DFT-LDA gives the (11-20) surface of wurtzite CdTe [P63mc] (film 9.2 angstroms in thickness) an E_vac − E_CBM of 4.1 eV. As measured, CdTe (F-43m) has an electron affinity of 4.28 eV (p-type).
GGA-PBEsol gives the (10-10) surface of wurtzite ZnO [P63mc] (film 11.4 angstroms in thickness) an E_vac − E_CBM of 5.0 eV. When it is measured, the electron affinity is 4.6 eV ((10-10) face).
MS2 gives the (100) surface of HfSnO4 [Cmmm] (13.5 Å film) an E_vac − E_CBM of 5.8 eV.
r²SCAN predicts that the (1 1 0) surface of cubic Na3Bi (film 13.4 angstroms in thickness) has an E_vac − E_CBM of 3.4 eV.
GGA-PBEsol predicts that the (010) surface of M'-YTaO4 [P2/c] (16.6 Å film) has an E_vac − E_CBM of 3.6 eV.
GGA-PBE gives the (110) surface of Na2S [Fm-3m] (11.3 Å film) an E_vac − E_CBM of 2.3 eV.
revPBE gives the (001) surface of GeSiO4 [P-421m] (11.2 Å film) an E_vac − E_CBM of 5.2 eV.
revTPSS predicts that the (1 1 0) surface of tetragonal RhTaO4 [I41md] (film 7.1 angstroms in thickness) has an E_vac − E_CBM of 6.0 eV.
DFT-LDA predicts that the (0001) surface of corundum-type In2O3 [R-3c] (9.7 Å film) has an E_vac − E_CBM of 5.6 eV. As measured, In2O3 (Ia-3) has an electron affinity of 4.5 eV.
GGA-PBE predicts that the (1 0 0) surface of orthorhombic Mg5SSe3Te [Imm2] (film 6.4 angstroms in thickness) has an E_vac − E_CBM of 3.3 eV.
DFT-LDA predicts that a sheet of Hf2ZrSe2S3Te has an E_vac − E_CBM of 5.3 eV.
HSE gives the (100) surface of Pb2SSe [Pmn21] (4.3 Å film) an E_vac − E_CBM of 3.0 eV.
DFT-LDA gives the (0001) surface of corundum-type Rh2O3 (film 9.2 angstroms in thickness) an E_vac − E_CBM of 4.9 eV.
r²SCAN gives the (0 1 0) surface of orthorhombic SiO2 [Pna21] (film 10.6 angstroms in thickness) an E_vac − E_CBM of 4.0 eV. Experimentally, SiO2 (phase not stated) has an electron affinity of 0.9 eV.
rSCAN predicts that the (11-20) surface of trigonal BeZnO2 [P3m1] (film 4.5 angstroms in thickness) has an E_vac − E_CBM of 3.4 eV.
HSE predicts that the (0 0 1) surface of monoclinic Si [C2/m] (4.7-Å-thick slab passivated with hydrogen) has an E_vac − E_CBM of 3.1 eV.